Calculated properties

Task: estimate the rVV10 result for PbSiC3 [R-3m].
Answer: volume 15.9 Å³/atom

Task: estimate the WC result for InGaAl2P4 [Amm2].
Answer: heat of formation -0.44 eV per atom

Task: estimate the MACE-MPA-0 (machine-learned potential) result for CdPbSSe [R3m] (remark: without LO-TO splitting).
Answer: highest phonon wavenumber at q = 0 (without LO–TO splitting) 204 cm^-1

Q: What does r2SCAN+rVV10 give for TiMoRu3Co3 [P-4m2]?
A: The volume is 12.5 Å³/atom.

Q: What does r2SCAN give for V6CN2 [P-31m] (cell parameters taken from Ta6CN2) (remark: doubtful)?
A: The phonon-induced electrical resistivity parallel to the basal plane at 300 K is 185.2 μΩ-cm, the phonon resistivity ρph parallel to c at T = 300 K is 109.7 μΩ-cm, the electron-phonon coupling strength λ is 0.970 and the electron mean free path at 300 K is 1.129 nm.

Q: What does rVV10 give for HfSSe [P3m1] (pressurized to 2 GPa)?
A: The volume is 23.1 Å³/atom.

Q: What does LAK give for SnCGeSi5 [Pmm2]?
A: The DOS within ~0.4 eV of EF is 0.067 states/eV per atom.

Q: What does r2SCAN+D4 give for BeMgZn2S4 [P-42m]?
A: The average high-frequency dielectric constant is 4.886, the zero-frequency electronic refractive index (directional average) is 2.211 and the birefringence (ne − no) is 0.000.

Q: What does vdW-DF3-opt1 give for SiTe2 [Ibam] (under biaxial strain of +1.5% in the (001) plane)?
A: The energy relative to the unstrained structure is 1.217 meV/atom and the average in-plane stress (tensile positive) is 0.381 GPa.

Task: estimate the WC result for La2PtAg3 [Pmm2].
Answer: DOS within ~0.4 eV of EF 0.678 states/eV per atom

Task: estimate the r2SCAN result for BaPbCdO2Br2 [Cm].
Answer: density ρ 6.209 g/cc, avg. NN distance rNN 2.451 Å, cell length a 12.42 Å, cell length b 4.084 Å, c 8.036 Å and ∠(a, c) of the conventional cell 121.7 °

Task: estimate the OFR2 result for AgInTe2 [P3m1].
Answer: volume 33.3 Å³/atom
Experimentally, AgInTe2 (I-42d) has a volume of 33.02 Å³/atom (diffraction).

Q: What does PBEsol give for WPtAl2 [P4/mmm]?
A: The lowest Γ-point phonon frequency excluding acoustic modes (imaginary reported as negative) is 87.59 cm^-1.

Task: estimate the LDA result for CuHg2AlTe4 [I-42m].
Answer: average electron effective mass 0.03 m_0

Q: What does r2SCAN+rVV10 give for MgMoO4 [I4_1/amd]?
A: The heat of formation is -2.43 eV per atom.
Measurements on MgMoO4 (C2/m) find a formation enthalpy of -335.5 kcal/mol (298 K).

Q: What does LDA give for YInO3 [Cm] (remark: doubtful)?
A: The hole effective mass mh* harmonically averaged over directions is 3.943 m_0.